Comparing methods with experiment: Poisson's ratio

Mo (Im-3m): calculated: DFT (LDA) 0.309; DFT-HSE06 0.286; DFT-r2SCAN 0.3; vdW-DF-cx 0.305; DFT-PBEsol 0.305 | lab: 0.293 (bcc)
rutile-type SiO2: calculated: DFT-PBE 0.201; DFT-r2SCAN 0.206; SevenNet-0 (machine-learned potential) 0.226; DFT-PBEsol 0.21; DFT (LDA) 0.215 | lab: 0.217 (stishovite, 298 K, isotropic aggregate average from single-crystal elastic constants); 0.204 (ultrasonic sound velocities)
ZB InP: calculated: DFT-r2SCAN 0.282; DFT (LDA) 0.294; PBE0 0.281; DFT-PBE 0.276; PBE+D4 0.294 | lab: 0.369 (zincblende, single crystal, 300 K, stress and transverse strain within {111} plane, from measured elastic constants, ultrasonic wave velocities)
Ho2O3 (Ia-3): calculated: DFT-r2SCAN 0.31 | lab: 0.29 (293 K)
B1 MgO: calculated: vdW-DF2 0.189; DFT-r2SCAN 0.182; PBE0 0.186; DFT (LDA) 0.187; DFT-PBEsol 0.186 | lab: 0.18 (cubic); 0.183 (300 K, isotropic average from single-crystal constants); 0.175 (cubic, 293 K, polycrystal average from single-crystal data); 0.184 (rock salt, 293 K, Hill average of single-crystal constants, resonance)
ZrO2 (Fm-3m): calculated: DFT (LDA) 0.307; vdW-DF-cx+U 0.311 | lab: 0.31 (cubic, 298 K)
hcp Hf (P63/mmc): calculated: DFT (LDA) 0.307; DFT-PBEsol 0.29; PBE0 0.22; DFT-r2SCAN 0.262; DFT-PBE 0.28 | lab: 0.289 (hcp); 0.29 (298 K); 0.26 (hcp, 298 K)
3C-SiC (F-43m): calculated: DFT-r2SCAN 0.154; DFT (LDA) 0.171; DFT-PBEsol 0.17; PBE0 0.163; DFT-PBE 0.16 | lab: 0.17 (3C, 298 K, isotropic aggregate average from single-crystal elastic constants); 0.19 (β); 0.16 (β, cubic, polycrystal, chemical vapor deposited); 0.14 (3C (β))